DFT results

Compound; Symmetry; System; Theory; Remark; Result; experiment
hexagonal YAgO2; P6_3/mmc; (0001) in-plane biaxial strain of +2.4%; optB88-vdW; -; "strain energy 10.46 meV per atom; mean in-plane normal stress in the tension-positive convention 4.045 GPa"; -
TiWO5; Pmm2; -; PBE; doubtful: it includes the strain energy of another functional's geometry; formation energy from the elements -2.4 eV atom⁻¹; -
hexagonal YCo5; P6/mmm; (0001) in-plane biaxial strain of +1.5%; PBEsol; -; average volume per atom 13 A^3/atom; unstrained YCo5 (P6/mmm): volume 14.02 Å³/atom (diffraction)
rhombohedral RbLiBi2O6; R3; -; HSE06@PBE; -; theoretical bandgap 0.6 eV; -
hexagonal Ge2Sb2Te5; P-3m1; -; r²SCAN+rVV10; -; theoretical min. direct gap 0.216 eV; optical gap 0.5 eV (hexagonal)
CuPt-ordered GaAlAs2; R3m; -1.5% uniaxial strain along [0001]; PBEsol; -; me* 0.06 m₀; -
tetragonal TaVSe5; I4mm; at 6 GPa; PBEsol; -; magnetization M 0.0 μB per atom; -
rhombohedral Li4NCl; R-3m; -; PBEsol; -; "lattice parameter a 3.612 angstrom; c-axis lattice parameter 19.63 angstrom; density 1.734 g/cm³; average nearest-neighbor distance 2.067 angstrom"; a = 3.662, c = 19.772 Å (powder)
orthorhombic LaTaO4; Cmc2_1; [100], [010] shear strain component = +1.2%; PBE; -; "strain energy 0.320 meV per atom; shear stress 0.608 GPa"; -
10H-ZnS; -; at 1.5 GPa; PBEsol0; -; theoretical min. direct gap 3.889 eV; ZnS (β, F-43m) at ambient pressure: band gap 3.54 eV (300 K)
WS3; P4/nmm; -; PBE+D3(BJ); -; formation energy from the elements -0.1 eV atom⁻¹; -
defect chalcopyrite ZnIn2Te4; -; -; r²SCAN; -; theoretical min. direct gap 1.356 eV; smallest direct gap 1.87 eV (reflectivity)
rhombohedral ordered Ge0.6Si0.4; R3m; (100) in-plane biaxial strain of -1.5%; HSE06; -; theoretical bandgap 0.8 eV; Ge0.6Si0.4 (alloy, amorphous): optical gap 1.41 eV (film, hydrogenated alloy)
monoclinic Zr3Si3N8; C2; -; GLLB-SC; doubtful; directional harmonic mean hole mass ⟨1/mh*⟩⁻¹ 1.815 m₀; -
orthorhombic AlTaO4; Cmmm; (100) in-plane biaxial strain of +2%; PBE; -; theoretical min. direct gap 1.978 eV; -
monoclinic ordered WSe0.25Te1.75; Pm; (001) in-plane biaxial strain of -3%; PBE+D3(BJ); doubtful: the average over energy may be far from the value at the Fermi level itself, and can even change the other way; average DOS within approximately ±0.4 eV of the Fermi level 0.272 states/eV per atom; -
InGa3O6; R3; -; r²SCAN; -; theoretical min. direct gap 2.938 eV; In0.5Ga1.5O3 (alloy, monoclinic beta-Ga2O3 type (dominant), C2/m): band gap 4.55 eV (film)
Zn2SSe; P-4m2; -; PBEsol; -; average volume per atom 21 A^3/atom; -
orthorhombic BaSrHf2O6; Pmm2; +3% biaxial (100) strain at constant perpendicular cell length; PBE; -; strain energy 27.00 meV per atom; -
Ge2SeTe; Cm; +2.4% shear strain between [100] and [010]; HSE06@PBE; doubtful: a label or description may not fit the structure that was computed; theoretical bandgap 0.7 eV; -
alpha-CsSnI3; Pm-3m; -; vdW-DF-cx; -; average volume per atom 48 A^3/atom; CsSnI3 (Pnma): volume 43.59 Å³/atom (300 K, diffraction)
4H-Ge; -; (10-10) in-plane biaxial strain of +2.25%; MACE-MPA-0 (machine-learned potential); without LO-TO splitting; ω_max(Γ) 265 cm^-1; unstrained Ge (diamond, Fd-3m): highest zone-centre phonon 300.7 cm⁻¹ (single crystal, 298 K, Raman scattering)
Li4NbCu3O8; C2/m; -; revPBE; doubtful; average volume per atom 10 A^3/atom; -
monoclinic Mn2PdAg3O6; C2/m; -; PBE+U; -; formation energy from the elements -1.2 eV atom⁻¹; -
orthorhombic Sb2Te3; Pnma; -2.4% strain applied along the [001] axis; PBE+D3(BJ); -; "strain energy 2.243 meV per atom; uniaxial stress σ (positive in tension) -0.922 GPa"; -
TiSe2; -; freestanding sheet; LDA; -; lowest Γ-point phonon frequency excluding acoustic modes (imaginary reported as negative) 139.9 cm^-1; -
tetragonal Y2Ag2Mn3O10; I4/mmm; -; r²SCAN; -; theoretical lowest unoccupied minus highest occupied band energy on the Brillouin-zone sampling grid (can exceed the band gap, 0 if smaller than 0.1 eV) 0.00 eV; -
Ba3Al2Si2; Immm; -1% biaxial strain in the (001) plane; r²SCAN; -; "longest center-to-vertex distance in the Al coordination polyhedron 2.615 angstrom; out-of-plane strain ε⊥ for the (001) orientation 0.670 %"; -
monoclinic Al2SiO5; C2/c; -; PBE0@PBE; -; theoretical bandgap 8.7 eV; Al2SiO5 (Pnma): band gap 9.1 eV (single crystal, XPS valence edge plus core-level electron energy loss onset)
In3GaTe2Se2; -; sheet, -2% uniaxial strain in its plane, at right angles to a shortest lattice vector; HSE06; doubtful; ionization potential (IP) 6.1 eV; -
Lu4O3Te3; Cm; -; PBE; doubtful; me* 0.47 m₀; -
orthorhombic ordered Si0.5Ge0.5O2; Cmmm; (001) in-plane biaxial strain of -2.25%; PBEsol; without LO-TO splitting; ω_max(Γ) 919 cm^-1; -